With r²SCAN, we obtain for an In atom (with a share of the trapped electrons; neighbours O at 2.04, 2.19 and 2.22 Å; nearest metal Ga at 2.63 Å; 2.53 Å from the defect) at an O vacancy holding one H (charge -1; as H on metal; the missing O was bonded to 1 In and 3 Ga; nearest metals Ga at 2.0 Å, Ga at 2.2 Å, Ga at 2.5 Å, In at 2.5 Å and In at 2.9 Å) in amorphous InGaZnO4 (remark: not checked against measurements; a learned potential made the glass; metals trap two of the electrons, and in HSE06 such forms are almost never as stable as charge +1; without the cell's charged background, about 0.2 eV higher per unit of positive charge; with the core hole its sign may differ) an initial-state In 1s binding-energy shift (relative to its element's mean in the defect-free film) of 0.54 eV and an initial-state In 1s binding-energy shift (relative to the same atom without the defect) of 0.83 eV.
With ωB97M-V//ωB97X-D3(BJ), we obtain for the gas-phase dissociative ionization e⁻ + HiPr-amd → CH3CHNC(CH3)NHCH(CH3)2 + CH3⁺ + 2 e⁻ (parent molecule: N,N'-diisopropylacetamidine) a thermochemical threshold energy at 0 K of 12.92 eV.
Calculations on an N atom (in C7H13N2Zr; bonded to 2 C and Zr) of the adsorbed product of the step O-Zr(C5H5)(NMe2)2* + NH3 → O-Zr(C5H5)(NH2)(NMe2)* + HNMe2 (earlier: ZrCp(NMe2)3 binds at O-H and loses NMe2 as HNMe2) on silanol-terminated SiO2 (α-cristobalite, (101) face) with 4.9 single ≡Si–OH sites per nm² (adsorbed at an areal density of 0.61/nm²) with r2SCAN ΔSCF on r2SCAN+rVV10 geometries (remark: not checked against measurements; the product may have lower forms) yield a core-level N 1s binding-energy shift (relative to N bonded to 2 C and Zr in gaseous ZrCp(NMe2)3) of 0.55 eV, an initial-state part of the N 1s shift (relative to N bonded to 2 C and Zr in gaseous ZrCp(NMe2)3) of 1.06 eV and a final-state (screening) part of the N 1s shift (relative to N bonded to 2 C and Zr in gaseous ZrCp(NMe2)3) of -0.51 eV.
Calculations on HfO2:Y,Ti (P21/c monoclinic), Y on 12.5% and Ti on 6.25% of cation sites, compensating vacancies on 3.12% of O sites (relaxed lattice parameters and positions (zero stress), one Hf26Y4Ti2O62 SQS, no configurational averaging) with r2SCAN+rVV10 yield a mean Bader charge of Y of 2.24 e, a mean Bader charge of Hf of 2.71 e, a mean Bader charge of Ti of 2.32 e and a mean Bader charge of O of -1.36 e.
Calculations on the cleavage of the Ga–As bond by HF in water for the Ga(OH)2(H2O)-AsH2 cluster model of GaAs (3 extra explicit H2O, [etchant] = 1 M, incoming ligand coordinates to the metal first) with PBE0-D3(BJ)/SMD//B3LYP-D4 (remark: this method missed its lab check; the change with temperature is unreliable; the metal has fewer neighbors than in many solids, so may react far more easily than its film; the metal may hold too few waters; ωB97M-V's barriers on metals are below measured ones) yield a log10 of the Eyring rate per bond in s⁻¹ (80 °C, 1 mol/L of etchant) of 2.2.
With harmonic transition-state theory on r2SCAN+rVV10//rev-vdW-DF2, we obtain for SiBr2N(CH3)2* → N(CH3)2* + SiBr2* on Si-terminated tetragonal WSi2(112) (remark: the same calculation in rev-vdW-DF2 missed its lab check on barriers) a log10 of the forward rate constant in s⁻¹ (200 °C) of 10.2, a log10 of the forward rate constant in s⁻¹ (300 °C) of 10.8, a log10 of the forward rate constant in s⁻¹ (400 °C) of 11.1 and a log10 of the backward rate constant in s⁻¹ (300 °C, per site at unit coverages) of 9.7.
With CCSD(T)//PBE0-D3(BJ), we obtain for the gas-phase reaction MoO(OH)4 → MoO(OH)3 + OH (remark: not checked against measurements) a bond dissociation enthalpy at 298 K of 298.7 kJ/mol.
Calculations on free-standing hexagonal BN monolayer with one B atom replaced by O with r2SCAN+rVV10 (remark: the same atoms are lower as another defect; such values missed their lab check) yield a transition level above valence band (+1/0) of -0.24 eV, a transition level relative to the vacuum level (+1/0) of -6.28 eV, a transition level above valence band (0/-1) of 3.06 eV and a transition level relative to the vacuum level (0/-1) of -2.98 eV.
Calculations on ZnTe (zinc telluride) with r²SCAN yield a lattice constant a of 6.114 Å. Measurements on it find a = 6.101 Å (powder, X-ray diffraction).
Calculations on Pt on Ni's site in NiSi [Pnma] with r²SCAN (remark: not checked against measurements) yield a formation energy relative to that of Pt's most stable site (extreme Ni-rich limit, where a native defect costs no energy) of 0.00 eV, a formation energy relative to that of Pt's most stable site (extreme Si-rich limit, where a native defect costs no energy) of 0.00 eV and a formation energy relative to that of Pt's most stable site (chemical potentials midway between their two extremes) of 0.00 eV.
Calculations on the reaction PhCOOH → C7H5O2* + H* (by O-H scission; PhCOOH = benzoic acid) on OH-terminated amorphous HfO2 (6.7 OH nm⁻²) (surface cell area 1.19 nm²) with HSE06-D3(BJ)//r2SCAN+rVV10 (remark: not checked against measurements; one patch of a glass that a learned potential made; other bonds change too) yield a reaction energy (from the separated reactants to the adsorbed products) of -1.62 eV.
With r2SCAN+rVV10 with PBEsol's Born charges and ε∞, we obtain for rutile TiO2 with 1 Ga for Ti and 1 interstitial H in 8 formula units (lowest arrangement found, stress-free, space group P1, the ideal rutile cell's axes a ≤ b, single domain at 0 K and fixed strain) (remark: this method missed its lab check; the cell is polar, so this may be a frozen ferroelectric's response; undoped rutile TiO2 comes out much too soft) a lowest principal static permittivity of 80.7, a middle principal static permittivity of 137 and a highest principal static permittivity of 178.
With scalar-relativistic r2SCAN, we obtain for the V–As pair (neutral atoms, isolated) (lowest-energy electronic solution found, head-on encounter, energy as ECM) (remark: not checked against measurements; r2SCAN's free V atom has a configuration that isn't the lowest in CCSD(T)) a distance of closest approach (at 1 eV) of 1.731 Å, a distance of closest approach (at 3 eV) of 1.654 Å, a distance of closest approach (at 10 eV) of 1.490 Å, a distance of closest approach (at 30 eV) of 1.269 Å and a distance of closest approach (at 100 eV) of 1.013 Å.
With r2SCAN with spin–orbit coupling + Boltzmann transport with a constant mean free path, we obtain for BaPdSn3 [I4mm, No. 107] (r2SCAN-optimized geometry) (remark: the same calculation in r2SCAN missed its lab check) an apparent carrier density from the size of the mean Hall coefficient at 295 K of 12.4 ×10²² cm⁻³ and a Hall mobility at 295 K per nm of mean free path of 0.245 cm²/(V s).
With ωB97M-V/C-PCM//B3LYP-D4, we obtain for the GeH2(GeH3)–OH + HCl reaction in water (Ge–O cleavage, cluster model of Ge) (3 more waters included explicitly, 1 mol dm⁻³ etchant with its components already associated, proceeds associatively) (remark: this method missed its lab check) a Gibbs energy of the reactant complex relative to the separated reactants (25 °C) of 11.7 kJ/mol, a Gibbs energy of the first transition state relative to the separated reactants (Ge-Cl forms and 2 H transfers, 25 °C) of 25.0 kJ/mol, a Gibbs energy of the intermediate relative to the separated reactants (adduct, 25 °C) of -11.1 kJ/mol and a Gibbs energy of the product complex relative to the separated reactants (25 °C) of -10.8 kJ/mol.
With transition-state theory on rev-vdW-DF2//r2SCAN+rVV10, we obtain for MoO2Cl2 adsorbed on a full inhibitor layer of butyl(dimethylamino)dimethylsilane (bound by SiMe2(nBu)(NMe2) + H* → SiC6H15* + C2H7N; 2.7 per nm²), less one molecule per cell, on OH-terminated amorphous Al2O3 (7.2 OH nm⁻²) (1.11 nm² supercell, gas pressure 10 Pa) (remark: not checked against measurements; one patch of a glass that a learned potential made; the reference layer relaxed to a lower form; the slab has a lower form; with estimated vibrations) a log10 of the equilibrium fractional coverage by the intact molecule, ignoring reactions (400 °C) of -8.7.
With CCSD(T)//ωB97X-D3(BJ), we obtain for gaseous SiMe3(NCO) (name: (isocyanato)trimethylsilane) (remark: not checked against measurements; the ion is at best metastable) an anion vertical detachment energy of 1.04 eV.
Calculations on Mo6SbS8 [R-3] (r2SCAN structure) with r2SCAN with spin–orbit coupling + Boltzmann transport with a constant relaxation time (remark: the same calculation in r2SCAN missed its lab check on Hall coefficients for a constant mean free path; a component's sign depends on the scattering that is assumed; so anisotropic that a polycrystal's value can lie far from the mean) yield an ordinary weak-field Hall coefficient at 295 K (negative if electron-like) (field along a) of -1.31 ×10⁻¹⁰ m³/C, an ordinary weak-field Hall coefficient at 295 K (negative if electron-like) (field along c) of -2.65 ×10⁻¹⁰ m³/C and an ordinary weak-field Hall coefficient at 295 K (negative if electron-like) (averaged over directions) of -1.75 ×10⁻¹⁰ m³/C.
Calculations on the gas-phase dissociative ionization e⁻ + Ge(OH)(Me-amd) → Ge(Me-amd) + OH⁺ + 2 e⁻ (Me-amd: N,N'-dimethylacetamidinato) with B2GP-PLYP-D3(BJ)//ωB97X-D3(BJ) (remark: not checked against measurements) yield a thermochemical threshold energy at 0 K of 17.06 eV.
With HSE06, we obtain for Y-doped wurtzite Ga0.75Sc0.25N with Y on 4.17% of cation sites (relaxed lattice parameters and positions (zero stress), one Ga34Sc12Y2N48 SQS, no configurational averaging) (remark: not checked against measurements) an electromechanical coupling kt² of 8.8 %.
Calculations on interstitial zinc in zinc-blende Si0.5Ge0.5 (chemically ordered alloy, total spin moment of 1 μ_B in the +1 charge state and 0 μ_B in the 0 charge state) with DD-r2SCAN (remark: such values missed their lab check) yield an emission width at 0 K (electron capture at charge +1) of 0.05 eV and an emission width at 0 K (hole capture at charge 0) of 0.05 eV.
Calculations on O interstitial in amorphous In-Ga-Zn-O (In:Ga:Zn = 2:3:1) (peroxo site, q = 0 geometry: d(O–In) = 2.13 and 2.19 Å, d(O′–Ga) = 2.00 Å, d(O′–Zn) = 2.01 Å) with HISS (remark: a learned potential made the glass; not checked against measurements, and a related check on crystals missed; a single hole may be bound too weakly; one site in one model) yield a transition level below conduction band (0/-1) of 0.23 eV, a transition level below conduction band (-1/-2) of 2.17 eV, a transition level above valence band (0/-1) of 3.39 eV and a transition level above valence band (-1/-2) of 1.45 eV.
Calculations on S_Si at a triple Shockley stacking fault (3SSF) of type (5,3) on (0001) in SiC (silicon carbide) [P63mc, No. 186] (4H polytype, Zhdanov notation read towards the Si face, charge state 0) with PBEsol on rescaled r2SCAN geometries (VASP) (remark: not checked against measurements; a lower structure may be missing) yield a segregation energy (on the site nearest the fault plane, negative if bound, from the bulk's cubic site) of -0.151 eV.
With ωB97X-D3(BJ), we obtain for gaseous GeHI⁻ (doublet, anion of: iodogermylene) a harmonic wavenumber (mode 1 of 3 in ascending order) of 186 cm-1, a harmonic wavenumber (mode 2 of 3 in ascending order) of 620 cm-1 and a harmonic wavenumber (mode 3 of 3 in ascending order) of 1825 cm-1.
Calculations on the gas-phase ion-pair formation e⁻ + ZrF4(py) → ZrF4⁻ + pyridine⁺ + e⁻ (py: pyridine) with B2GP-PLYP-D3(BJ)//ωB97X-D3(BJ) (remark: not checked against measurements) yield a thermochemical threshold energy at 0 K of 9.71 eV.
With scalar-relativistic r2SCAN, we obtain for the Ni–I pair (neutral atoms, isolated) (lowest state found, E(AB) − E(A) − E(B)) (remark: not checked against measurements) an interaction energy (0.3 Å apart) of 9101.4 eV, an interaction energy (0.35 Å apart) of 6117.6 eV, an interaction energy (0.4 Å apart) of 4293.0 eV, an interaction energy (0.45 Å apart) of 3061.3 eV, an interaction energy (0.5 Å apart) of 2179.3 eV and an interaction energy (0.6 Å apart) of 1174.7 eV.
With HSE06 on r2SCAN geometries, we obtain for an O atom (bonded to 3 Ga at 1.84 to 1.87 Å) in amorphous Ga2O3 (quenched sample no. 3, free of defects) (remark: such values missed their lab check; a learned potential made the glass) a quadrupole coupling C_Q of ¹⁷O of 6.01 MHz.
Calculations on the gas-phase reaction TiBr4 + H2O2 → Ti(OOH)Br3 + HBr with transition-state theory with Eckart tunneling on ωB97M-V//ωB97X-D3(BJ) (remark: this method missed its lab check on rates) yield a log10 of the rate constant in cm³ molecule⁻¹ s⁻¹ (100 °C, high-pressure limit) of -17.4, a log10 of the rate constant in cm³ molecule⁻¹ s⁻¹ (200 °C, high-pressure limit) of -16.8, a log10 of the rate constant in cm³ molecule⁻¹ s⁻¹ (300 °C, high-pressure limit) of -16.3 and a log10 of the rate constant in cm³ molecule⁻¹ s⁻¹ (400 °C, high-pressure limit) of -15.9.
Calculations on regular In-O bond near the a-Al2O3/a-InGaZn4O7 interface (2.0 Å into the amorphous InGaZn4O7 from interface 2, total charge 0, reaction: In-O + H2O → In-OH + H-O) with HSE06 + transition-state theory with a kT/h prefactor (remark: one path at one site in one model; more than one step, with one saddle converged; not checked against measurements) yield a log10 of the zero-point-corrected forward rate per second (at 125 °C) of 6.2, a log10 of the zero-point-corrected forward rate per second (at 400 °C) of 9.2, a log10 of the zero-point-corrected reverse rate per second (at 125 °C) of 6.6 and a log10 of the zero-point-corrected reverse rate per second (at 400 °C) of 9.4.
With LC-ωPBE-D3(BJ)/SMD//B3LYP-D4 with no outer waters, we obtain for the aqueous conversion of [Hf(HO2)(O2)(OH)3(H2O)]²⁻ (distorted pentagonal bipyramidal, singlet, ligand bound by 3 O, protonated at O) to [Hf(HO2)2(OH)4]²⁻ (octahedral, singlet, ligand bound by 2 O, protonated at O ×2) (balanced by liquid water; ligand, in any protonation state: peroxide) (remark: not checked against measurements) a standard Gibbs energy change at 25 °C of -2.7 kJ/mol.
With r2SCAN+rVV10, we obtain for P42/nmc tetragonal HfO2, Er on 6.25% of cation sites, compensating O vacancies on 1.56% of O sites (in-plane lattice fixed to the polar phase's (111) plane at 0% biaxial strain, most stable orientation of this phase, one Hf30Er2O63 special quasirandom structure) (remark: this method missed its lab check; the tetragonal cell is distorted, and is tetragonal only on average) a mean static permittivity (at fixed strain) of 32.5, a static permittivity normal to the film (at fixed strain, with its fourfold axis at about 55° to the film's normal) of 29.1, a lowest principal static permittivity (at fixed strain) of 20.6, a middle principal static permittivity (at fixed strain) of 32.5 and a highest principal static permittivity (at fixed strain) of 44.4.
With LAK ΔSCF on r2SCAN geometries, we obtain for an In atom (neighbours O at 2.09, 2.17, 2.18, 2.21, 2.34 and 2.54 Å; nearest metal Zn at 3.07 Å; 3.59 Å from the defect) at an O vacancy (charge +2; the missing O was bonded to 2 In and 2 Zn; nearest metals In at 2.4 Å, Zn at 2.7 Å, In at 2.8 Å, Zn at 3.2 Å and In at 3.6 Å) in a-InGaZnO (In:Ga:Zn = 2:1:2) (remark: not checked against measurements; a learned potential made the glass; includes a lasting rearrangement of the glass; without the cell's charged background, about 0.2 eV higher per unit of positive charge) a core-level In 3d binding-energy shift (relative to its element's mean in the defect-free film) of 0.38 eV.